Computed values

formula, space group, case, measured, method, remark, result
RbSO4F, "P-1, No. 2", "N substituting for O (site 4 of 4), 1 in 16", -, HSE06, doubtful, calculated largest energy gap near the Fermi level 3.994 eV
SrTa4O11, "P6_322, No. 182", -, -, r2SCANh, -, calculated largest energy gap near the Fermi level 4.878 eV; calculated energy gap between occupied and unoccupied states 4.878 eV
In4Al7GeP12, P1, far pair, -, HSE06, -, calculated largest energy gap near the Fermi level 1.243 eV; calculated energy gap between occupied and unoccupied states 0.678 eV
Ag3NO3Se, "R3c, No. 161", -, -, HSE06, -, calculated largest energy gap near the Fermi level 1.855 eV; calculated energy gap between occupied and unoccupied states 1.855 eV
anticotunnite lithium oxide, -, "Ir substituting for Li (3-fold site), 6.25% Ir", undoped Li2O (Fm-3m): band gap = 8.0 eV, OFR2, -, calculated largest energy gap near the Fermi level 2.452 eV; calculated energy gap between occupied and unoccupied states 2.452 eV
MnIn2S2Se2, "C2, No. 5", "neutral Mn-on-In antisite defect (site 1 of 2), 35-atom cell", -, LC-ωPBE, doubtful, calculated largest energy gap near the Fermi level 3.748 eV
WMo3S4Se4, P-6m2, -, -, MGGAC, -, calculated largest energy gap near the Fermi level 0.838 eV; calculated energy gap between occupied and unoccupied states 0.838 eV
In2Ga2BAs5, I-4m2, "Te substituting for B, 1 in 5", -, r2SCAN, -, calculated largest energy gap near the Fermi level 0.904 eV; calculated energy gap between occupied and unoccupied states 0.000 eV